Computed values

| Formula | Space group | System | Functional | Calculated VBM–CBM gap [eV] | lab value |
|---|---|---|---|---|---|
| orthorhombic silver tetrathiophosphate | Pmn21, #31 | - | HSE06 hybrid DFT | 2.2 | optical gap 2.43 eV (at room temperature, by diffuse reflectance) |
| orthorhombic Hf2N2Se | Immm, #71 | - | HSE06 hybrid DFT | 2.9 | - |
| BaAu2In | R-3m | - | r2SCAN+rVV10 | 0.0 | - |
| triclinic LuO2 | P-1, #2 | - | DFT (PBEsol) | 0.0 | - |
| La3Au3SbAs2H3 | R3 | - | r2SCAN0 | 1.5 | - |
| rhombohedral K2BaMo2O8 | R-3m, #166 | +1% [1-100] uniaxial strain | r2SCAN0 | 7.1 | - |
| rhombohedral Ga3AsSe3Te3 | R3m, #160 | - | HSE06+D3(BJ) | 0.0 | - |
| n = 2 Ruddlesden–Popper Ba3Hf2S7 | - | - | vdW-DF-cx | 0.7 | - |